Calculated properties

VSb2 (space group I4/mcm) was studied in PET-OMat-S (machine-learned potential), where its volume equals 20.4 Å³ per atom. Experiment gives it a volume of 20.18 Å³/atom (293 K, diffraction).
corundum V2O3 (space group R-3c) was studied in GGA-PBEsol, where its volume equals 9.4 Å³ per atom. Experiment gives it a volume of 9.86 Å³/atom (diffraction).
InGaSb2 (space group P3m1) was studied in GGA-PBEsol, where its volume equals 31.6 Å³ per atom.
Within GGA-PBEsol, TaAsO (space group P21/c) is found to have a volume of 15.2 Å³ per atom.
Within SevenNet-l3i5 (machine-learned potential), Na3LiS4 (space group P-6m2) is found to have a volume of 21.3 Å³ per atom.
GaSb was studied in SevenNet-l3i5 (machine-learned potential), where its volume equals 29.3 Å³ per atom.
Within rigid-ion Morse (force field), Ti2GeO6 (space group C222) is found to have a volume of 18.5 Å³ per atom.
Within GGA-PBEsol, W2MoO9 (space group P-3m1) is found to have a volume of 13.7 Å³ per atom.
Within SevenNet-0 (machine-learned potential), SrPbHfTiO6 (space group I-4) is found to have a volume of 13.2 Å³ per atom.
Ag2ClBr (space group R-3m) was studied in PBE+D3(BJ), where its volume equals 22.6 Å³ per atom.
HfOTe (space group P3m1) was studied in GGA-PBEsol, where its volume equals 19.4 Å³ per atom.
Within rVV10, H2CrO2 (space group Cmc21) (remark: not the ground state) is found to have a volume of 9.3 Å³ per atom.
Na2Li (space group P-3m1) was studied in PET-MAD-S 1.6 (machine-learned potential), where its volume equals 32.6 Å³ per atom.
Within GFN1-xTB (tight binding), In6P4SbAs (space group C222) is found to have a volume of 27.9 Å³ per atom.
CdHgTe2 (space group P-4m2) was studied in PBE+D3, where its volume equals 34.7 Å³ per atom.
La4Sn2Pb (space group I-42d) was studied in MACE-MPA-0 (machine-learned potential), where its volume equals 33.9 Å³ per atom.
CuAgI2 (space group P-4m2) was studied in PET-MAD-S 1.6+D3(BJ) (machine-learned potential), where its volume equals 30.3 Å³ per atom.
WC-type MoN was studied in PET-OMAD-S (machine-learned potential), where its volume equals 9.9 Å³ per atom. Measurements on MoN (P63mc) find a volume of 10.01 Å³/atom (diffraction).
MgSiO3 (space group C2/m) was studied in GGA-PBEsol, where its volume equals 9.2 Å³ per atom. As measured, MgSiO3 (Pbca) has a volume of 10.42 Å³/atom (diffraction).
Within LDA, GeI2 (space group R-3m) is found to have a volume of 33.3 Å³ per atom. When GeI2 (P-6m2) is measured, the volume is 32.94 Å³/atom (diffraction).
Within GGA-PBEsol, Ni3Ge2 (space group P-6m2) is found to have a volume of 12.6 Å³ per atom.
Within WC, SrHCl (space group P4/nmm) is found to have a volume of 19.0 Å³ per atom. When it is measured, the volume is 19.55 Å³/atom (diffraction).
Th8CdCu3 (space group P422) was studied in GGA-PBEsol, where its volume equals 25.3 Å³ per atom.
carobbiite (KF) was studied in PET-MAD-S 1.6+D3(BJ) (machine-learned potential), where its volume equals 18.5 Å³ per atom. As measured, it has a volume of 19.11 Å³/atom (diffraction).